Simulation summary

* intermetallic YCr5Fe7 (No. 44), (001) plane strained biaxially by +1%: PBEsol unit cell dimension a 4.702 Å, cell parameter along the b axis 8.188 Å, c-axis lattice parameter 8.115 Å, density 7.865 g/cm³, average nearest-neighbour interatomic distance 2.336 Å, shortest center-to-vertex distance in the Cr coordination polyhedron 2.157 Å
* magnesium zinc oxide MgZnO2 (No. 156): PBE unit cell dimension a 3.300 Å, c-axis lattice parameter 5.208 Å, density 4.114 g/cm³, average nearest-neighbour interatomic distance 1.996 Å
* B7InN8 (No. 44): r2SCAN+rVV10 DOS near EF (about ±0.4 eV) 0.039 states/eV per atom
* intermetallic TaMo (No. 166), (0001) plane strained biaxially by +3%: rev-vdW-DF2 average volume per atom 17.3 Å³/atom
* Cd3S2Se (No. 8), (100) plane strained biaxially by -2.25%: HSE06@PBE calculated E_gap 1.73 eV
* intermetallic MnFe7 (No. 10), (001) plane strained biaxially by +3%: WC DOS near EF (about ±0.2 eV) 0.970 states/eV per atom, spin polarisation of the electronic states near the Fermi level 41.29 %, largest atomic spin magnetic moment 2.384 μ_B
* 2H-BaCoO3 (P63/mmc): PET-OMat-S (machine-learned potential) average volume per atom 13.6 Å³/atom [expt.: BaCoO3 (P-6m2): volume 13.11 Å³/atom (diffraction)]
* wurtzite aluminum arsenide (No. 186), (0001) plane strained biaxially by +3%: CHGNet 0.3.0 (machine-learned potential) strain energy 8.844 meV/atom, half-trace of the in-plane stress tensor (compression negative) 2.200 GPa
* copper hafnium fluoride CuHfF6 (No. 2): PET-MAD-S 1.6 (machine-learned potential) (remark: doubtful) formation enthalpy -3.12 eV per atom
* intermetallic CoPd2Pt (No. 10): PET-OMat-S (machine-learned potential) (remark: without LO-TO splitting) highest Γ-point phonon frequency 240 cm^-1
* indium gallium sulfide InGaS2 (No. 187), under uniaxial strain of -1.5% in the [0001] direction: PBE+D3(BJ) lowest optical phonon frequency at Γ (imaginary shown as negative) 27.95 cm^-1
* intermetallic CoFe (No. 65), under uniaxial strain of +4.5% in the [100] direction: WC DOS near EF (about ±0.2 eV) 0.940 states/eV per atom, mean Fermi speed 3.589 10⁵ m/s, spin polarisation of the electronic states near the Fermi level -61.46 %, largest atomic spin magnetic moment 2.595 μ_B [expt.: unstrained CoFe (Pm-3m): ordered moment 2.8 μB (for Fe, ordered alloy, approximate, neutron diffraction and magnetization)]
* Ge2NiPd3Si2 (No. 6), +2% biaxial strain in (001), no Poisson relaxation: PBE DOS near EF (about ±0.2 eV) 0.266 states/eV per atom, strain energy 10.69 meV/atom, half-trace of the in-plane stress tensor (compression negative) 5.297 GPa
* WGeSi (Amm2): PBE (remark: doubtful) DOS near EF (about ±0.4 eV) 0.203 states/eV per atom
* Ba3Hf3Al2C2 (P-4m2): PBE average volume per atom 24.8 Å³/atom
* Pb2ZnTe3 (I4/mmm), at 2 GPa: PBE average volume per atom 30.6 Å³/atom
* sodium hexafluorotitanate (No. 164): PBE (remark: doubtful: the cell is unstable against strain in DFT) elastic tensor component C11 57.14 GPa, elastic tensor component C12 18.57 GPa, elastic tensor component C13 11.91 GPa, elastic tensor component C33 51.64 GPa, elastic tensor component C44 -8.22 GPa
* hafnium aluminum carbide Hf5Al2C3 (No. 166), under uniaxial strain of -1.2% in the [11-20] direction: PBE calculated E_gap 0.00 eV
* indium gallium arsenide InGa2As3 (No. 44): GFN1-xTB (tight binding) average volume per atom 24.4 Å³/atom
* wurtzite magnesium selenide: PBE lowest optical phonon frequency at Γ (imaginary shown as negative) 57.32 cm^-1, relative permittivity εr (electronic contribution, averaged over directions) 4.636, directionally averaged long-wavelength refractive index 2.153, extraordinary minus ordinary refractive index 0.025 [expt.: MgSe (rock salt, Fm-3m): electronic permittivity 5.9, refractive index 2.44 (at 589 nm)]
* potassium niobate (No. 6): PBEsol unit cell dimension a 4.012 Å, cell parameter along the b axis 3.961 Å, c-axis lattice parameter 4.035 Å, density 4.661 g/cm³, average nearest-neighbour interatomic distance 2.075 Å, β angle of the conventional unit cell 90.17 ° [expt.: KNbO3 (Amm2): density 4.64 g/cm³ (298 K); KNbO3 (Pm): a = 4.05, b = 3.992, c = 4.021 Å (nanostructure, on the paper's own axes)]
* m-hafnium oxide: PBEsol average volume per atom 11.3 Å³/atom [expt.: volume 11.53 Å³/atom (diffraction)]
* CuAu-ordered AlAs2Ga (No. 115), (001) plane strained biaxially by -2%: LDA strain energy 6.913 meV/atom, half-trace of the in-plane stress tensor (compression negative) -2.543 GPa
* Al7As4GaSb4 (No. 8), (100) plane strained biaxially by -1.5%: PBEsol maximum first-shell bond length around arsenic 2.493 Å, lattice strain perpendicular to the (100) planes 0.742 %